| Formula | Symmetry | Case | experiment | Functional | Remark | Result |
|---|---|---|---|---|---|---|
| L10 PtNi | P4/mmm, No. 123 | (110) facet, 5.7-Å-thick slab | - | GGA-PBEsol | - | E_vac − EF 5.43 eV |
| rhombohedral CrCl3 | R-3, No. 148 | two-dimensional crystal, layer count 2 | - | r2SCAN+rVV10 | doubtful | CBM effective mass 5.37 m_e |
| AlCuLi6 | P-6m2, No. 187 | point defect Ag_{Li} (site 1 of 2), x_Ag = 16.7% | - | r²SCAN | - | c lattice constant 4.546 Å; ⟨dNN⟩ (dopant site, 12-fold coordination) 2.791 Å |
| NbVO5 | P2/m, No. 10 | - | - | GGA-PBEsol | - | CBM effective mass 1.23 m_e |
| MgNi | Pm-3m, No. 221 | (110) facet, 12.8-Å-thick slab | - | GGA-PBEsol | - | specific surface energy 1.32 J/m² |
| PtTiSTe3 | Pm, No. 6 | - | - | LDA | doubtful | average DOS within approximately ±0.2 eV of the Fermi level 0.220 states/eV per atom |
| ZrGeO4 | I-4m2, No. 119 | (100) facet, 7.7-Å-thick slab | - | r2SCAN+rVV10 | - | theoretical bandgap energy 3.21 eV |
| spinel In2CdO4 | Fd-3m, No. 227 | point defect V_{Cd}^{×}, cell size N_atoms = 28 | - | GGA-PBEsol | - | theoretical largest energy gap near the Fermi level 0.777 eV; theoretical energy separation between the highest filled and lowest empty states 0.036 eV |
| marcasite-type RuSb2 | Pnnm | Ag substituting for Ru, 1 in 8 | - | GGA-PBE | - | ΔE_sub 1.32 eV |
| Ni3CoSi2 | Pmc21, No. 26 | point defect As_{Si} (next to 4 Co and 6 Ni), 1 of 8 replaced | - | LDA | - | average DOS within approximately ±0.4 eV of the Fermi level 0.479 states/eV per atom |
| LiGaCl4 | C2/m | sheet, 1 layer | - | HSE06@PBE | - | E_vac − E_CBM 4.12 eV |
| Sn8NiCu | C222, No. 21 | - | - | PET-OMat-S (machine-learned potential) | - | B0 43 GPa |
| InI | Cmcm, No. 63 | two-dimensional crystal, layer number N = 1 | - | LDA | - | E_vac − E_CBM 2.86 eV |
| FeCoBaAs2 | I-4m2, No. 119 | (100) facet, 3.9-Å-thick slab | - | CHGNet 0.3.0 (machine-learned potential) | - | specific surface energy 0.62 J/m² |
| fcc Au | - | (001) facet, 10.4-Å-thick slab | work function 5.47 eV (fcc, single crystal, (001) face) | GGA-PBE | - | E_vac − EF 5.06 eV |
| Zn4MgSSe4 | R3m, No. 160 | point defect V_{Se}^{×} (site 3 of 4), cell size N_atoms = 30 | - | HSE06@PBE | - | theoretical largest energy gap near the Fermi level 2.393 eV; theoretical energy separation between the highest filled and lowest empty states 2.393 eV |
| hcp Ru | - | (10-10) facet, 14.1-Å-thick slab | work function 4.6 eV (single crystal, (10-10) face, recommended from several methods) | GGA-PBEsol | - | E_vac − EF 4.65 eV |
| CuAl2-type NiZr2 | - | (101) facet, 6.0-Å-thick slab | - | GGA-PBEsol | - | average DOS within approximately ±0.2 eV of the Fermi level 1.205 states/eV per atom |
| Mo2Ti | Fmmm, No. 69 | - | - | GGA-PBE | - | formation energy from the elements -0.07 eV/atom |
| NbTaS2Se2 | Cm, No. 8 | two-dimensional crystal, layer count 2 | - | PBE+D3(BJ) | - | average nearest-neighbour interatomic distance 2.501 Å; thickness between the outermost atoms 9.482 Å; average spacing between adjacent layers 6.130 Å |
| TiW | Cmmm | - | - | EAM (force field) | - | volume per atom 16.8 Å^3/atom |
| ZrHfSr2O6 | I4/m, No. 87 | - | - | GGA-PBEsol | - | hole effective mass (harmonic mean over directions) 2.308 m_e |
| rock-salt ScN | Fm-3m, No. 225 | - | volume 10.94 Å³/atom (diffraction) | GGA-PBEsol | - | volume per atom 11.2 Å^3/atom |
| Al3Ir | P63/mmc, No. 194 | (11-20) facet, 4.3-Å-thick slab | - | GGA-PBE | - | E_vac − EF 4.58 eV |
| Ge-I | - | (111) facet, d_slab = 16.6 Å, hydrogen termination | - | GGA-PBE | - | film thickness t between the outermost non-hydrogen atom centers 14.02 Å; minimum interatomic distance excluding H atoms 2.482 Å |
| Si | C2/m | (001) surface, 11.1 Å film, hydrogen-capped | bulk Si (α): band gap 1.1 eV | r²SCAN | - | theoretical bandgap energy 1.32 eV |
| scheelite-type AgO4I | - | - | - | GGA-PBE | doubtful | average DOS within approximately ±0.4 eV of the Fermi level 0.112 states/eV per atom |
| CoW2B2 | Immm, No. 71 | (100) facet, 6.3-Å-thick slab | - | RPBE | doubtful: it includes the strain energy of another functional's geometry | specific surface energy 3.75 J/m² |
| HfZrN2I2 | R3m | sheet, 1 layer | - | HSEsol | - | theoretical bandgap energy 1.59 eV |
| Si2N2O | - | (110) slab, ca. 9 Å thick, outermost nitrogen exchanged for antimony | - | GGA-PBEsol | - | E_vac − E_CBM 4.32 eV |
| Al2AsP | P4/mmm | - | - | GGA-PBEsol | - | B0 99 GPa |
| orthorhombic GeS | Pnma | sheet, 4 layers | - | rev-vdW-DF2 | - | energy of cleavage 0.52 J/m² |